First-principles data

Cu2Ni (Cmcm) by r²SCAN => lattice constant a 7.482 Å, lattice constant b 4.325 Å, lattice constant c 4.101 Å, density 9.300 g/cm³, mean distance to the nearest neighbour 2.470 Å
HfSi4Ti2W (Pmm2), at p = 9 GPa by vdW-DF3-opt2 => density of states within about 0.2 eV of the Fermi level 0.452 states/eV per atom
N2SeSn4Te (P-6m2) by PET-MAD-S 1.6 (machine-learned potential) => volume 21 Å³/atom
Co6Ge6Ti (P6/mmm), -0.75% strain applied along the [0001] axis by PBEsol => volume 12 Å³/atom
BeMg2Se2Te (P3m1) by PBEsol => volume 25 Å³/atom
MgLaYAl (P-43m) by HSE03 => density of states within about 0.4 eV of the Fermi level 0.626 states/eV per atom
CaNb2O8Zr (I-4m2) by HSE06 => lattice constant a 7.141 Å, lattice constant c 6.486 Å, density 4.469 g/cm³, mean distance to the nearest neighbour 1.898 Å, shortest distance from Zr to its first shell of neighbours 2.165 Å, longest distance from Zr to its first shell of neighbours 2.351 Å
HgSeTeZn (Pmn21), -0.5% strain applied along the [100] axis by HSE06 => calculated smallest direct gap 0.529 eV
GeO5Sc2 (C2/c), +2% uniaxial deformation along [010], cell otherwise fixed by WC => electron effective mass 0.92 m_e
Co2IrRhTa4 (Amm2) by r²SCAN => calculated band gap 0.0 eV
NiTa3W2 (P4/mmm) by r2SCAN+rVV10 => volume 16 Å³/atom
Sc3S (Cmcm), -3% uniaxial strain along [010] by PBEsol => volume 19 Å³/atom
Cr2NiO6Sn (R3), (11-20) biaxial strain, ε = -0.75% by r²SCAN => strain normal to the (11-20) plane 0.649 %
HgMgMn2Te4 (R3m) by HSE06 (remark: not the ground state) => bulk modulus 40 GPa
Cd2Pb3S8Sn3 (Pmm2), +0.5% strain applied along the [100] axis by PBEsol => energy relative to the unstrained cell 0.094 meV/atom, uniaxial stress, positive in tension 0.333 GPa
KRbTeZn (F-43m) by HSE06 => lowest optical phonon at the zone centre (negative if imaginary) 52.50 cm⁻¹
SbSe3Te (P21/m), at p = 6 GPa by HSE06 => density of states within about 0.2 eV of the Fermi level 0.120 states/eV per atom
molysite (FeCl3) (R-3) by HISS (remark: not the ground state) => largest spin moment on one atom 4.228 μB [experiment: ordered moment = 4.3 μB (for Fe, 4.2 K, neutron diffraction)]
β-O4SnW by r²SCAN => hole mass (harmonic mean over directions) 4.669 m_e
GaNbO4 (Pnc2) by LDA (remark: doubtful) => electron effective mass 1.37 m_e
As2GaIn5Sb4 (Pm), +1% uniaxial deformation along [010], cell otherwise fixed by HSE06 (remark: doubtful) => density of states within about 0.4 eV of the Fermi level 0.409 states/eV per atom
Al5Co2Ru3 (R-3m) by PBEsol => reflectance at 589 nm 48.55 %, refractive index at 589 nm 2.879, extinction coefficient at 589 nm 2.709, refractive index at 193 nm 2.411, extinction coefficient at 193 nm 1.828
V2NiAl2B2 (Cmmm), -2% biaxial strain in the (001) plane by r²SCAN => density of states within about 0.2 eV of the Fermi level 0.561 states/eV per atom, energy relative to the unstrained cell 10.75 meV/atom, mean in-plane stress, positive in tension -8.222 GPa
HfMgO5Ti (Cmc21), (001)-plane biaxial strain: +2.4%, cell clamped out of plane by r²SCAN (remark: doubtful) => electron effective mass 3.15 m_e
C10Cl4N4S4 (P21/c) by HSE06+D3(BJ) => calculated smallest direct gap 2.446 eV
Sc4Sn3Ge (Pmm2), -1% uniaxial strain along [001] by r²SCAN => density of states within about 0.2 eV of the Fermi level 0.542 states/eV per atom, energy relative to the unstrained cell 1.304 meV/atom, uniaxial stress, positive in tension -1.690 GPa
Co2Pt (P-3m1) by PBEsol+DMFT => largest lasting moment of a d shell in the paramagnet 0.991 μB, largest instantaneous moment of a d shell 1.696 μB, mass enhancement of the quasiparticles 2.429
PbSb2O6 (Pmma) by MACE-MPA-0 (machine-learned potential) => volume 14 Å³/atom [experiment: PbSb2O6 (P-31m): volume = 14.49 Å³/atom (diffraction)]
Cd3Mg5Se4Te4 (R3m) by PBEsol => formation energy -0.8 eV/atom
MgHg4S2Se3 (R3m), -2.25% biaxial strain in the (0001) plane by r²SCAN => energy relative to the unstrained cell 7.586 meV/atom, mean in-plane stress, positive in tension -1.927 GPa
BaO8Ta3 (C2/m) by LDA => calculated band gap 0.0 eV
Au6MgTa (P4/mmm) by PBEsol => lowest optical phonon at the zone centre (negative if imaginary) 49.12 cm⁻¹